SrAg2S2 (C2/c)
functional: SevenNet-l3i5 (machine-learned potential)
frequency of the lowest Γ-point optical mode (negative values denote imaginary frequencies): 19.83 1/cm

Li2RaTiSe4 (I-42m)
functional: HSE06
calculated energy band gap: 2.67 eV

MnSe (P-3m1), +1% biaxial strain in the (0001) plane
functional: mTASK
total magnetic moment per atom: 0.00 μB per atom

Ba2NdRuO6 (Fm-3m)
functional: SOGGA11
remark: doubtful
enthalpy of formation: -1.98 eV atom⁻¹

Sr2MnNbO6 (I4/m)
functional: SOGGA
remark: doubtful: it relaxed to a cell whose proportions differ from the given one's by over 8%
electronic DOS in a window of about ±0.2 eV centered on the Fermi energy: 0.200 states/eV per atom
spin polarisation in the vicinity of the Fermi level: -92.82 %
largest atomic spin magnetic moment: 1.957 μB
total energy with respect to the Fm-3m structure: 0.02 meV per atom

PtCoO2 (R-3m), +1.12% shear strain between [1-100] and [0001]
functional: r²SCAN
electronic DOS in a window of about ±0.2 eV centered on the Fermi energy: 0.118 states/eV per atom
strain energy: 0.345 meV per atom
tangential stress: 0.964 GPa

V3NiS6 (R-3)
functional: HSE06
remark: doubtful
calculated energy band gap: 0.00 eV

fcc Ir (Fm-3m), +3% biaxial strain in the (110) plane
functional: r²SCAN
electronic DOS in a window of about ±0.2 eV centered on the Fermi energy: 0.980 states/eV per atom
average electron speed at the Fermi level: 7.397 10⁵ m/s
strain energy: 59.09 meV per atom
mean in-plane stress (negative in compression): 20.93 GPa

Mg2Al2Se3Te2 (P-3m1)
functional: PBEsol+D3(BJ)
calculated energy band gap: 1.75 eV

Sc2IrCoGa4 (Amm2), +1% equibiaxial strain in (001)
functional: r²SCAN
electronic DOS in a window of about ±0.2 eV centered on the Fermi energy: 0.619 states/eV per atom
strain energy: 2.010 meV per atom
mean in-plane stress (negative in compression): 2.225 GPa

Lu2O3 (Cmcm), -1% equibiaxial strain in (010)
functional: HSE06
calculated energy band gap: 4.05 eV
experimental value: unstrained Lu2O3 (Ia-3): band gap = 5.79 eV (optical spectra)

Ga6S2OSe6 (Imm2)
functional: SevenNet-0 (machine-learned potential)
enthalpy of formation: -0.72 eV atom⁻¹

MnGaSi (Pnma)
functional: r²SCAN
volume: 12.0 Å^3/atom

He (Fm-3m), external pressure of 4.5 GPa
functional: Hartree-Fock
calculated energy band gap: 32.03 eV

MgZr3Ir2NiIn2 (Amm2)
functional: GGA-PBEsol
bulk elastic modulus: 145 GPa

Lu3PdNi2 (P4/mmm), fixed Sc3PdNi2 cell
functional: LDA
calculated energy band gap: 0.00 eV

Ti2Ta2Nb2C3 (C2/m), +1.5% biaxial strain in the (001) plane
functional: r²SCAN
electronic DOS in a window of about ±0.2 eV centered on the Fermi energy: 0.527 states/eV per atom
strain energy: 7.476 meV per atom
mean in-plane stress (negative in compression): 5.798 GPa

AuIn2 (Pnma), -1% biaxial strain in the (010) plane
functional: r²SCAN
unit-cell edge length a: 7.444 angstrom
unit-cell edge length b: 4.228 angstrom
c: 8.530 angstrom
ρ: 10.55 g/cm³
avg. NN distance rNN: 2.807 angstrom
minimum first-shell distance around In: 2.743 angstrom
experimental value: unstrained AuIn2 (Fm-3m): density = 10.3 g/cm³

MnCo (Pm-3m)
functional: PBEsol+SOC
total magnetic moment per atom: 1.99 μB per atom

Pb2ZnSnS4 (R-3m)
functional: TM
remark: doubtful: it includes the strain energy of another functional's geometry
enthalpy of formation: -0.51 eV atom⁻¹

Al7As3Sb4 (R3)
functional: r²SCAN
direction-averaged hole mass mh (harmonic mean): 0.236 m_e

TaCu3 (Fm-3m)
functional: PET-OMAD-S (machine-learned potential)
bulk elastic modulus: 176 GPa

Cu2HgGeSTe3 (Cm)
functional: vdW-DF3-opt1
calculated energy band gap: 0.00 eV

Na2ScSbTe4 (P2/m)
functional: LDA
calculated direct gap Eg,dir: 1.069 eV